DFT results

When chalcopyrite AgGaTe₂ is calculated with TPSSh, the volume is 30.9 Å³ per atom. When AgGaTe2 (I-42d) is measured, the volume is 29.51 Å³/atom (diffraction).
When monoclinic WMo (No. 11) is calculated with PBEsol, the volume is 15.5 Å³ per atom.